{"formula": "tetragonal CsIF", "sg": "#139", "case": "lattice fixed to that of CsBrF", "xc": "SG4", "calculated band gap [eV]": 2.42}
{"formula": "Li2YScSeS3", "sg": "Pm", "xc": "DFT-HSE06", "calculated band gap [eV]": 2.55}
{"formula": "orthorhombic NbMoAs2", "sg": "#44", "xc": "DFT-HSE06", "calculated band gap [eV]": 0.00}
{"formula": "monoclinic silicon(IV) oxide (SiO2)", "sg": "#4", "xc": "DFT-HSE06", "calculated band gap [eV]": 7.40, "lab value": "SiO2 (phase not stated): band gap 8.8 eV (approximate value)"}
{"formula": "tetragonal MnBeZn2O4", "sg": "#121", "xc": "DFT-HSE06", "calculated band gap [eV]": 2.18}
{"formula": "orthorhombic InGaN2", "sg": "#31", "xc": "DFT-PBEsol", "calculated band gap [eV]": 0.42, "lab value": "In0.5Ga0.5N (alloy, wurtzite, P63mc): band gap 1.75 eV (film, 295 K, optical absorption)"}
{"formula": "tetragonal BiSbOS2", "sg": "#129", "case": "+1.5% equibiaxial strain in (001)", "xc": "TASK", "calculated band gap [eV]": 0.70}
{"formula": "tetragonal Sc2Zr2Au", "sg": "#139", "xc": "DFT-PBEsol", "calculated band gap [eV]": 0.00}
{"formula": "TiSnSe4", "sg": "C2/m", "case": "+2.4% biaxial strain in the (100) plane, other dimensions held", "xc": "HSEsol+SOC", "calculated band gap [eV]": 0.00}
{"formula": "1T-platinum disulphide", "case": "+3% equibiaxial strain in (10-10)", "xc": "HSE06+D3", "calculated band gap [eV]": 1.35, "lab value": "unstrained PtS2 (P-3m1): band gap 0.95 eV"}
{"formula": "trigonal Zn2Hg2SeTe3", "sg": "#156", "xc": "HISS", "calculated band gap [eV]": 0.67}
{"formula": "In2Te5", "sg": "I4/m", "case": "-4.5% biaxial strain in the (001) plane", "xc": "HLE16", "calculated band gap [eV]": 1.20}